First-principles data

[PBE+D3(BJ)] bulk Janus 3R-MoSSe, 2D sheet, 3 ML: harmonic mean of the directional hole effective masses = 0.951 m₀
[DFT (PBEsol)] Pt2NiTe3, thin (100)-oriented layer, thickness ≈ 8 Å, indices referred to the ordered cell, Se substituted for the outermost Te: WF = 4.94 eV
[PBE+D3(BJ)] LiOH, neutral V_H in a sheet, calculated in a cell of 24 atoms: calculated largest gap near EF = 3.228 eV, calculated energy separation between the highest filled and lowest empty states = 1.158 eV
[PET-OMat-S (machine-learned potential)] β-Si3N4 (space group P63/m), (0001) surface, 5.9 Å film: surface formation energy = 2.61 J/m² [lab value: Si3N4 (phase not stated): mean surface energy 1.8 J/m² (clean powder)]
[PBE+D3] B1 CaTe, neutral Ca_i, 32-atom cell, Te-rich growth conditions (remark: doubtful: it includes the strain energy of another functional's geometry): formation energy E_f = 7.03 eV
[DFT (PBEsol)] Hf2Zr3SiCN3 (space group Imm2): V/N = 13.2 Å3/atom
[DFT-LDA] ZrTiNbN3 (space group Imm2), neutral V_Zr, 30-atom host supercell, chemical potentials taken from the elemental phases (remark: doubtful: it includes the strain energy of another functional's geometry): formation energy E_f = 3.35 eV
[r2SCAN meta-GGA] ZB GaAs: V/N = 22.9 Å3/atom [lab value: volume 22.59 Å³/atom (diffraction)]
[r²SCAN+rVV10] NiPt3O8 (space group P-3m1) (remark: doubtful: it includes the strain energy of another functional's geometry): energy relative to the composition-weighted average of NiO2 and PtO2 in their P-3m1 forms = 21.07 meV/atom
[DFT (PBEsol)] SnGe (space group P6_3/mmc): DOS within ~0.2 eV of EF = 0.506 states/eV per atom, mean Fermi velocity ⟨vF⟩ = 11.05 10⁵ m/s
[revPBE] FeN, thin (110)-oriented layer, thickness ≈ 9 Å, Ni substituted for the outermost Fe: DOS within ~0.2 eV of EF = 0.701 states/eV per atom
[DFT (PBEsol)] body-centered cubic K (remark: doubtful): unit cell dimension a = 5.172 angstrom, average nearest-neighbor distance = 4.479 angstrom, shortest nearest-neighbor distance = 4.479 angstrom [lab value: a = 5.321 Å (bcc, 293 K)]